Simulation summary

- Ti3CN2 (space group Immm): PBEsol volume 9 Å³/atom
- MoReS2Te2 (space group Imm2): PBE density of states within about 0.4 eV of the Fermi level 0.411 states/eV per atom
- TaW (space group Pm-3m), (110) surface, 11.5 Å film: PBE work function 4.8 eV
- chalcopyrite ZnGeP2 (space group I-42d), neutral Zn vacancy, 40-atom cell: r2SCAN (remark: doubtful: the moment doesn't fit the electron count, so bands are partly filled on this k-mesh) computed widest gap near the Fermi level 1.231 eV, computed gap between filled and empty levels 0.000 eV; vs observed: undoped ZnGeP2 (I-42d): band gap 2.0 eV (single crystal, absorption edge and electroreflectance)
- CoPt (space group C2/m): MEAM (force field) (remark: without LO-TO splitting) top optical phonon 228 cm-1
- ZrMoN2(11-20) surface (space group P-6m2), film 8.8 angstroms in thickness: LDA density of states within about 0.2 eV of the Fermi level 0.502 states/eV per atom
- CoNiSi4(100) surface (space group C2/m), film 6.2 angstroms in thickness: PBE (remark: doubtful) density of states within about 0.2 eV of the Fermi level 0.238 states/eV per atom
- HfZr2TiN4 (space group P2/m), S substituting for N (next to 2 Hf, 1 Ti and 3 Zr), 6.25% S: r2SCAN+SOC density of states within about 0.4 eV of the Fermi level 0.368 states/eV per atom
- TiTaMo2 (space group Fm-3m): BLYP density of states within about 0.4 eV of the Fermi level 1.053 states/eV per atom
- ordered Mg0.5Zn0.5Se(11-20) surface (space group P3m1), film 10.2 angstroms in thickness: LDA ionization energy 6.2 eV
- ordered Co2Hf0.5Zr0.5Ge2 (space group Cmmm): WC energy of formation -0.5 eV/atom
- molybdomenite (lead selenite), (001) surface, film 19.2 angstroms in thickness: HSE06@PBE ionization energy 6.6 eV